Computed values

Formula	Space group	Case	Functional	Remark	Result	lab value
orthorhombic NiCoFe2	No. 25	-	SevenNet-0 (machine-learned potential)	-	bulk modulus 153 GPa	-
GeHfO4	Cmmm	-	LDA+U	-	CBM effective mass 0.33 mₑ	-
cubic Pb3Y	No. 221	-	DFT (PBE)	doubtful	average electron speed at the Fermi level 6.477 10⁵ m/s	-
monoclinic PdPt3GeSi3	No. 6	-3% biaxial strain in the (010) plane	DFT (PBE)	-	atomic volume 15 Å³ per atom	-
trigonal MoVSnSe6	No. 156	-	rev-vdW-DF2	-	ΔE_f -0.4 eV per atom	-
tetragonal Co2B	No. 140	-	DFT (PBEsol)	-	atomic volume 8 Å³ per atom	volume = 8.85 Å³/atom (diffraction)
rhombohedral GaInSeTe	No. 160	+1.5% biaxial strain in the (0001) plane, other dimensions held	PET-OMAD-S+D3(BJ) (machine-learned potential)	without LO-TO splitting	top zone-centre optical mode 245 cm-1	-
rhombohedral Mn3MgLi2O8	No. 166	-	DFT (r2SCAN)	-	largest local spin magnetic moment μ_spin 2.940 Bohr magnetons	Mn3MgLi2O8 (cation-ordered cubic spinel, P4332): ordered moment = 3 μB (powder, for Mn, 1.8 K, SQUID magnetisation isotherm up to 7 T)
tetragonal NbMoN2	No. 141	-	DFT (PBE)	-	electronic density of states near the Fermi level (within about 0.2 eV) 0.594 states/eV per atom	-
tetragonal InCuAg	No. 107	+1% uniaxial strain along [001]	SCAN	-	calculated bandgap 0.0 eV	-
orthorhombic W2TeS6O3	No. 65	-	DFT (PBE)	-	atomic volume 23 Å³ per atom	-
tetragonal Sn2MgCdCu4S8	No. 111	-	PET-OMat-S (machine-learned potential)	-	ΔE_f -0.5 eV per atom	-